## Cr3Ga (Pm-3n)
DFT-PBEsol results
formation energy: -0.1 eV/atom
experimental value: formation enthalpy = -47.2 kJ/mol (powder, 298 K, direct synthesis calorimetry)

## Cd3TeO5 (P21, #4)
r²SCAN+rVV10 results
formation energy: -1.3 eV/atom

## Ti3B4C (P63/mmc, #194)
DFT-r2SCAN results
formation energy: -1.1 eV/atom

## BaMn3S4 (P3121, #152)
DFT-r2SCAN results
formation energy: -1.4 eV/atom

## ScSiO2N (Pna21, #33)
DFT-r2SCAN results
formation energy: -2.6 eV/atom

## Sr2YSnN3 (P-4m2, #115)
DFT-r2SCAN results
formation energy: -0.9 eV/atom

## Y2PtSe4 (P21/c, #14)
r²SCAN+rVV10 results
formation energy: -1.6 eV/atom

## Ta7BiP (C2/m, #12)
r²SCAN+rVV10 results
formation energy: -0.2 eV/atom

## NiSi3 (Pm-3m, #221)
DFT-r2SCAN results
formation energy: -0.1 eV/atom

## Sc3In2N5 (Pm, #6)
DFT-r2SCAN results
formation energy: -1.3 eV/atom

## SrAu5Al2As (P21/m)
DFT-r2SCAN results
formation energy: -0.5 eV/atom

## Bi2IrSe5 (P21/m, #11)
r²SCAN+rVV10 results
formation energy: -0.4 eV/atom

## CaRuO5 (P1, #1)
DFT-r2SCAN results
formation energy: -1.5 eV/atom

## CoGeNS2 (P63/mmc)
r²SCAN+rVV10 results
formation energy: -0.3 eV/atom

## GdZrO4 (Pbam, #55)
DFT-r2SCAN results
formation energy: -3.4 eV/atom

## Cr2(CO3)3 (P-3c1, #165)
r²SCAN+U+rVV10 results
formation energy: -1.7 eV/atom